Ti$_2$Cd [I4/mmm, #139], at the lattice parameters of Ti$_2$Zn by HSE06 (remark: without LO-TO splitting) => top zone-centre optical mode 350 1/cm
LaAuTe [P4/nmm, #129] by PBEsol => lowest Γ-point phonon frequency excluding acoustic modes (imaginary reported as negative) 29.08 1/cm
Sr2Ge [Fm-3m] by WC => volume 36 Å³/atom [lab value: Sr2Ge (Pnma): volume 33.67 Å³/atom (diffraction)]
ordered Ge$_{0.25}$Si$_{0.75}$ [P$\bar{6}$m2, #187] by HSE06 => computed smallest valence-to-conduction band gap at the same k-point 1.361 eV
ordered Mg$_{0.8}$Cd$_{0.2}$S [I$\bar{4}$m2, #119] by LDA => volume 23 Å³/atom
B1 AlN by PET-OMAD-S+D3(BJ) (machine-learned potential) => direction-averaged lattice contribution to the thermal conductivity at 300 K 78.19 W/(m·K), average κ$_L$ at 300 K (isotopically pure) 78.27 W/(m·K) [lab value: AlN (P63mc): thermal conductivity 180 W/(m K) (substrate ceramic)]
CsNdS2 [P63/mmc], at 3 GPa by PET-OMat-S (machine-learned potential) => volume 30 Å³/atom
Mg$_2$C [Fm$\bar{3}$m, #225] by HSE06 => computed smallest valence-to-conduction band gap at the same k-point 2.308 eV
TaIn$_3$ [I4/mmm, #139] by optB88-vdW => heat of formation 0.3 eV/atom
ZrSn3S6Te2 [P3m1] by r²SCAN+D3(BJ) => mass density 4.946 g cm⁻³, mean NN distance 2.636 Å, unit-cell edge length a 3.749 Å, cell parameter along the c axis 24.68 Å, average distance from the Zr site to its 3 nearest neighbors 2.534 Å
β-Ge$_3$N$_4$, -2% isotropic strain within the (10$\bar{1}$0) plane by PET-OMat-S (machine-learned potential) => volume 12 Å³/atom
CoGe [Pnma] by PBEsol => volume 13 Å³/atom
TaW$_2$CN$_2$ [Amm2, #38] by PET-OMAD-S (machine-learned potential) => lowest Γ-point phonon frequency excluding acoustic modes (imaginary reported as negative) 126.2 1/cm
CuCo$_5$ [P$\bar{6}$2m, #189] by r²SCAN+SOC => net spin moment 1.5 μB/atom
RbNaAu$_4$P$_2$ [I$\bar{4}$, #82] by r²SCAN => volume 30 Å³/atom
rhombohedral Al$_4$C$_3$, strained +1.8% in shear between [0001] and [11$\bar{2}$0] by HSE06 => computed electronic band gap 2.1 eV [lab value: unstrained Al4C3 (R-3m): band gap 2.3 eV (single crystal, optical absorption)]
Rh$_2$CdAu$_3$Zn$_6$ [I4mm, #107] by vdW-DF-C09 => density of states within about 0.4 eV of the Fermi energy 0.271 states/eV per atom
Mg$_5$ZnTe$_6$ [P$\bar{3}$1m, #162], under uniaxial strain of +2% in the [0001] direction by PBEsol+D3(BJ) => computed electronic band gap 0.0 eV
Sc2FePd [P4/mmm] by r²SCAN => lowest Γ-point phonon frequency excluding acoustic modes (imaginary reported as negative) 145.2 1/cm
La2Ag2SiGa [P3m1] by PET-OMat-S (machine-learned potential) => lowest Γ-point phonon frequency excluding acoustic modes (imaginary reported as negative) 53.42 1/cm
In$_2$B$_3$Sb$_5$ [R3m, #160] by r²SCAN (remark: doubtful) => density of states within about 0.2 eV of the Fermi energy 0.397 states/eV per atom
LaAl2C2 [P-3m1] by PET-MAD-S 1.6 (machine-learned potential) => heat of formation -0.4 eV/atom
ScRhNi2 [P4/mmm], on the lattice of ScRhPt2 by HSE06 => density of states within about 0.2 eV of the Fermi energy 0.370 states/eV per atom, spin polarization near E$_F$ -41.35 %, max. atomic spin moment m$_s$ 0.856 μ_B
fluorite-type SnO$_2$ by PBEsol => volume 11 Å³/atom [lab value: SnO2 (P42/mnm): volume 11.92 Å³/atom (diffraction)]
Ag$_3$Te$_2$ [P4mm, #99] by optB88-vdW => heat of formation 0.0 eV/atom
Sr$_3$CuAg$_2$As$_3$ [R32, #155], -3% equibiaxial strain in (10$\bar{1}$0), other strain components zero by r²SCAN => mean NN distance 2.687 Å, shortest As–neighbor distance in the first coordination shell 2.359 Å, longest As–X distance (X = first-shell neighbor) 2.576 Å
SrCa$_2$Cd$_3$O$_6$ [C2/m, #12] by HSE06 => mean nearest-neighbour (NN) distance of calcium for a coordination number of 6 2.387 Å, mean nearest-neighbour (NN) distance of cadmium for a coordination number of 6 2.391 Å
LaCaSi$_4$ [I$\bar{4}$m2, #119] by PET-OMat-S (machine-learned potential) => volume 21 Å³/atom
HfTiNi$_2$Ge$_2$ [R3m, #160] by r²SCAN+rVV10 => computed electronic band gap 0.7 eV
KSc$_2$NbO$_6$ [C2/m, #12] by PBEsol => heat of formation -3.0 eV/atom
Ca$_2$N$_2$Cl [C2/c, #15] by PET-OMAD-S (machine-learned potential) => bulk modulus B 52 GPa
Ta2WSiC4 [P3m1] by MACE-MPA-0 (machine-learned potential) => volume 13 Å³/atom